We ran HSE06 on Cl6 Cs2 Ge1 Pb1 (Fm-3m) and found that its calculated band gap is 1.9 eV.

When Bi3 Se1 Te2 (P3m1) (under uniaxial strain of -4.5% in the [1-100] direction) is calculated with LDA, the calculated band gap is 0.0 eV.

We ran LDA on Co6 Ga2 Mn3 Sn1 (P-3m1) and found that its calculated band gap is 0.0 eV.

We ran HSE06 on wurtzite CdSe (P63mc) and found that its calculated band gap is 1.3 eV. In experiments on it, the band gap is 1.7 eV (bulk).

We ran GFN1-xTB (tight binding) on O2 Ti1 (Pnma) (remark: doubtful: it relaxed to a cell whose proportions differ from the given one's by over 8%) and found that its calculated band gap is 2.1 eV. Experimentally, O2 Ti1 (anatase, I41/amd) has a band gap of 3.2 eV.

When Au1 Cu1 Ni4 Sn2 (R-3m) (under uniaxial strain of -1.5% in the [11-20] direction) is calculated with LDA, the calculated band gap is 0.0 eV.

When ordered MoS0.5Se1.5 (P-6m2) (biaxial ε∥ = +1.5%, (0001) plane) is calculated with HSE06@PBE, the calculated band gap is 0.8 eV.

When a sheet of SnSe (+2% biaxial strain in its plane) is calculated with HSE03 (remark: doubtful: the k-points may have missed a band edge, or a crossing of bands), the calculated band gap is 1.3 eV.

When O6 Pb2 Sc1 Ta1 (P4/mmm) is calculated with HSE06, the calculated band gap is 3.1 eV.

We ran PBE on F2 H1 Na1 (R-3m) and found that its calculated band gap is 6.8 eV.

When Ge1 In2 Mg1 O6 (P-6m2) (under 4 GPa) is calculated with LDA, the calculated band gap is 0.2 eV.

We ran LAK on PtCoO2 delafossite and found that its calculated band gap is 0.0 eV. Experiment gives it a band gap of 0 eV (delafossite 3R, metallic, no gap).

We ran PBEsol on Hf1 Si4 Ta1 Zr2 (Pmm2) and found that its calculated band gap is 0.0 eV.

When Al4 Ni3 Pt1 (R3) (under uniaxial strain of +1% in the [0001] direction) is calculated with PW91, the calculated band gap is 0.0 eV.

When ordered Ge0.6Si0.4 (R3m) (biaxial ε∥ = +1.5%, (100) plane) is calculated with PBE, the calculated band gap is 0.2 eV. In the lab, Ge0.6Si0.4 (alloy, amorphous) shows an optical gap of 1.53 eV (film, hydrogenated (about 10 at.% H), E04 gap (absorption 10^4 cm-1), photothermal deflection spectroscopy).

When Cd1 Mg2 O4 Zn1 (R3m) (under 3 GPa) is calculated with PBE, the calculated band gap is 1.4 eV.

We ran PBEsol on Al1 Pt1 Ru1 Ti1 (P4mm) and found that its calculated band gap is 0.0 eV.

We ran LDA on As5 In6 N1 (P31m) (biaxial ε∥ = +2.4%, (0001) plane) and found that its calculated band gap is 0.0 eV.

We ran PBE on Co4 Ni1 Si10 (Immm) and found that its calculated band gap is 0.0 eV.

We ran PBE on BaH2 (Pnma) and found that its calculated band gap is 2.8 eV.

When Ge1 N2 O1 Si1 (P1) (P1 ordered phase, 62% dissimilar pairs) is calculated with HSE06, the calculated band gap is 5.1 eV.

We ran HSE06 on w-BAs and found that its calculated band gap is 1.8 eV. When BAs (zincblende, F-43m) is measured, the band gap is 1.82 eV.

We ran PBEsol on ZrWO5 (I4mm) and found that its calculated band gap is 1.4 eV.

When O2 Si1 (Ima2) is calculated with GLLB-SC, the calculated band gap is 10.3 eV. When O2 Si1 (α-quartz, P3121) is measured, the band gap is 8.9 eV.